DFT results

monoclinic W5Mo2 (space group C2/m, monoclinic), (010) plane strained biaxially by -2.4% / EAM (force field) / average volume per atom: 15.4 Å³/atom
monoclinic Ca2Ti2MnO8 (space group C2/m, monoclinic), (001) plane strained biaxially by +2% / PET-OMat-S (machine-learned potential) / energy difference ΔE with respect to the unstrained lattice: 5.401 meV per atom / average in-plane normal stress (+ tensile, − compressive): 3.442 GPa
HfZr2TiO8 (space group P2), P2 order with 25% unlike pairs / r2SCAN / configurational energy relative to the ordered C222 structure containing 100% unlike pairs: 0.381 meV per atom
trigonal AuCu2I3 (space group P3m1, trigonal), -1.2% uniaxial strain parallel to [11-20] / GLLB-SC / hole effective mass mh* harmonically averaged over directions: 0.457 m₀
hexagonal LaIr3B2 (space group P6/mmm, hexagonal) / PBEsol / average volume per atom: 13.7 Å³/atom; vs experiment: volume 13.82 Å³/atom (diffraction)
orthorhombic CdSO4 (space group Cmcm, orthorhombic) / LDA / enthalpy of formation: -1.59 eV atom⁻¹; vs experiment: CdSO4 (Pmn21): formation enthalpy -926.17 kJ/mol (298 K)
cubic CuNi3 (space group Pm-3m, cubic), at 8 GPa / LDA / mean Fermi speed: 2.586 10⁵ m/s / maximum local spin moment: 0.433 μB
monoclinic Sc4InN5 (space group C2/m, monoclinic) / SevenNet-l3i5+D3(BJ) (machine-learned potential) (remark: without LO-TO splitting) / highest optical phonon frequency at Γ: 623 cm^-1
trigonal GeBiSb3Te7 (space group P3m1, trigonal), +1.5% (0001) biaxial strain, out-of-plane dimension fixed / PBE0@PBE (remark: doubtful: the step to a band edge, which was taken from another method's bands, may not hold here) / calculated energy gap: 0.82 eV
orthorhombic SrCaTiSnO6 (space group Pmmm, orthorhombic), at 7.5 GPa / PET-OMAD-S+D3(BJ) (machine-learned potential) / average volume per atom: 11.7 Å³/atom
monoclinic AlTaO4 (space group P2/c, monoclinic) / HSE06@PBE / calculated energy gap: 5.52 eV
orthorhombic Pd2Au (space group Immm, orthorhombic) / PBEsol (remark: without LO-TO splitting) / highest optical phonon frequency at Γ: 183 cm^-1
Y2Tl5In (space group I4/mmm) / PBE / bulk modulus B: 48 GPa
TaMoSe3Te, sheet, +2% biaxial strain in its plane / rSCAN / DOS within ~0.2 eV of EF: 0.448 states/eV per atom
trigonal VNbCN (space group P3m1, trigonal), (11-20) plane strained biaxially by -1.5% / PW91 / DOS within ~0.2 eV of EF: 0.531 states/eV per atom / mean Fermi speed: 3.509 10⁵ m/s
rhombohedral Mo6InS8 (space group R-3, rhombohedral), (0001) plane strained biaxially by -0.75% / r2SCAN / energy difference ΔE with respect to the unstrained lattice: 0.653 meV per atom / average in-plane normal stress (+ tensile, − compressive): -0.743 GPa
MoNbSe4 (space group Cmmm) / PBE / average volume per atom: 22.6 Å³/atom
orthorhombic Nb2CN (space group Pmm2, orthorhombic), (100) plane strained biaxially by -1% / SevenNet-l3i5 (machine-learned potential) / average volume per atom: 11.3 Å³/atom
monoclinic Sc5Ga2N7 (space group C2/m, monoclinic) / PBEsol / hole effective mass mh* harmonically averaged over directions: 0.417 m₀
orthorhombic SiGe (space group Imm2, orthorhombic), +0.8% uniaxial strain parallel to [100] / PBEsol / calculated energy gap: 0.28 eV; vs experiment: Si0.5Ge0.5 (alloy, amorphous): optical gap 1.43 eV (film, hydrogenated a-Si,Ge:H, about 50 at.% Ge, magnetron sputtered, Tauc plot)
tetragonal ZrO2, at 1.5 GPa / LDA / calculated minimum direct band gap: 4.098 eV; vs experiment: ZrO2 (tetragonal, P42/nmc): smallest direct gap 5.87 eV (film, nanostructure, 5 nm layers in Al2O3 nanolaminate, Al2O3 absorption subtracted, optical transmission and reflection)
monoclinic Ge3Si3N8 (space group C2, monoclinic), in the unit cell of Zr3Si3N8 / r2SCAN / calculated energy gap: 1.72 eV
monoclinic SnGe7Se8 (space group Cm, monoclinic) / rev-vdW-DF2 / electron band mass: 0.23 m₀
monoclinic Ga4P2AsSb (space group Pm, monoclinic), in the unit cell of In4P2AsSb / PBE / calculated energy gap: 0.00 eV